AlCo₂IrTi₂ (space group Amm2), (010) face, film thickness 5.6 Å by PBEsol => electronic DOS in a window of about ±0.2 eV centered on the Fermi energy 0.912 states/eV per atom
ordered Zr₀.₅Ti₀.₅O₂ (space group P2₁), (001) face, film thickness 5.1 Å by PBEsol => electron affinity 1.8 eV
SiC (space group P3m1), aluminum substituting for silicon (AlSi) (site 2 of 5), 1-in-20 replacement by PBEsol => substitution energy E_sub 1.7 eV
ordered CoGe₀.₅Si₀.₅ (space group P2₁), (100) face, film thickness 13.4 Å by PBE (remark: doubtful: it includes the strain energy of another functional's geometry) => surface energy per unit area 1.4 J m⁻²
Mo₃WS₅Se₃ (space group Pm), bismuth substituting for selenium (BiSe) (next to 3 Mo), 1-in-6 replacement by PBE+D3(BJ) (remark: doubtful: the moment doesn't fit the electron count, so bands are partly filled on this k-mesh) => calculated largest eigenvalue gap in the neighborhood of the Fermi level 0.653 eV, calculated HOMO-LUMO energy gap ΔEHL 0.000 eV
Zn₄CdS₄Te (space group R3m) by PET-OMAD-S+D3(BJ) (machine-learned potential) => minimum optical phonon frequency ω_min at the Γ point (imaginary modes negative) 27.99 cm-1
Zr₂CSi (space group Pmc2₁) by r2SCAN => calculated Eg 0.0 eV
CuBa₂HgO₄ (space group P4/mmm), lithium substituting for copper (LiCu), 1-in-4 replacement by PBEsol => a 3.875 Å, cell parameter along the c axis 9.574 Å, average distance from the impurity site to the 4 nearest atoms 2.020 Å, change in cell volume per atom -0.334 %
Ag₃Ni₂ (space group C2/m) by PBEsol => separation of the closest pair of atoms 2.381 Å
epsilon-FeSi-type NiSi by PBE => electronic DOS in a window of about ±0.4 eV centered on the Fermi energy 0.360 states/eV per atom
Sn₂CoCdO₆ (space group R3) by SevenNet-0 (machine-learned potential) => volume per atom 13 A^3/atom
VMg₂Br₆ (space group P3̄1m), zinc substituting for magnesium (Zn_Mg), 1-in-6 replacement by vdW-DF-C09 => net spin magnetization integrated over the cell 9 Bohr magnetons, maximum local spin moment 2.826 Bohr magnetons
SnCd₂Li₄GeS₈ (space group Pm) by HSEsol (remark: doubtful: it includes the strain energy of another functional's geometry) => mixing enthalpy with respect to Pmn21 Li₂CdSnS₄ and Pmn21 Li₂CdGeS₄ 2.195 meV per atom
H₁₆As₃PF₄ (space group Cm) by r2SCAN+D3(BJ)-ATM (remark: doubtful: it includes the strain energy of another functional's geometry) => heat of formation -0.5 eV atom⁻¹
Sb₂SSeTe (space group P2₁/m) by PBEsol => a 7.002 Å, b 4.052 Å, cell parameter along the c axis 10.16 Å, density 5.741 g/cm³, mean distance to the closest neighbouring atom 2.752 Å, β (conventional cell) 104.7 degrees
Zn₆P₃I₂Br (space group P31m) by LDA => mh* (harmonic average over directions) 0.246 m_e, mixing enthalpy with respect to P3m1 Zn₂PI and P3m1 Zn₂PBr -1.893 meV per atom
MgGeN₂ (space group P3m1), (112̄0) face, film thickness 9.6 Å by PBE0@PBE => calculated Eg 2.8 eV [measured: MgGeN2 (Pna21): band gap 4.28 eV (film, optical transmittance)]
ordered MnSi₀.₅Ge₀.₅ (space group P2₁), (100) face, film thickness 4.6 Å by PBEsol => magnetic moment 1.1 μB per atom
ordered Ta₀.₅Nb₀.₅C (space group P6̄m2), (112̄0) face, film thickness 5.5 Å by PBEsol => mean distance to the closest neighbouring atom 2.074 Å, vertical distance between the film's topmost and bottommost nuclei 4.122 Å, separation of the closest pair of atoms 2.029 Å
AlB₄N₅ (space group R3m) by PBE => heat of formation -1.0 eV atom⁻¹
ZrHfN (space group Pmn2₁), (100) face, film thickness 4.9 Å by r2SCAN+SOC => calculated Eg 0.0 eV
Y₃LaO₆ (space group P3m1), neutral lanthanum-on-yttrium antisite defect (LaY) (site 3 of 3), pure-element reservoirs, 30-atom supercell by r2SCAN => E_form 0.5 eV
ordered AlAs₀.₅P₀.₅ (space group P4̄m2) by PBEsol => largest normal-mode wavenumber at the simulation cell's Brillouin-zone center 413.0 cm-1, mixing enthalpy with respect to F4̄3m AlP and F4̄3m AlAs 6.491 meV per atom
Ga₂NAs (space group R3m), (112̄0) face, film thickness 7.2 Å by PBE => VBM depth below vacuum 4.8 eV
FeMo2 (space group P-3m1), (11-20) surface, 4.3 Å film by PW91 (remark: doubtful: it includes the strain energy of another functional's geometry) => surface energy per unit area 2.6 J m⁻²
ordered Ta₀.₅Nb₀.₅Co₃ (space group P4/mmm) by r2SCAN+rVV10 => electronic DOS in a window of about ±0.4 eV centered on the Fermi energy 0.876 states/eV per atom
stishovite (SiO₂) (space group P4₂/mnm) by PBEsol => a 4.195 Å, cell parameter along the c axis 2.678 Å, density 4.234 g/cm³, mean distance to the closest neighbouring atom 1.766 Å, separation of the closest pair of atoms 1.766 Å [measured: a = 4.18, c = 2.668 Å (rutile type, single crystal, single-crystal XRD), density 4.29 g/cm³ (stishovite, from X-ray cell)]
Ba2TiO4 (space group I4/mmm), (001) surface, 6.7 Å film by PBEsol => VBM depth below vacuum 3.4 eV
GeSSe (space group C2) by mBJ => calculated largest eigenvalue gap in the neighborhood of the Fermi level 2.375 eV, calculated HOMO-LUMO energy gap ΔEHL 2.375 eV
Bi₂Sb₂Se₃Te₃ (space group C2/m), free-standing 2D crystal, 1-layer-thick film by HSE06@PBE => calculated Eg 1.1 eV
KRbGeF₆ (space group P3m1), (112̄0) face, film thickness 5.9 Å by PET-MAD-S 1.6 (machine-learned potential) => surface energy per unit area 0.4 J m⁻²
Al₃NbTi₂ (space group P3̄m1), (101̄0) face, film thickness 3.9 Å by PBE (remark: doubtful: it includes the strain energy of another functional's geometry) => surface energy per unit area 1.9 J m⁻²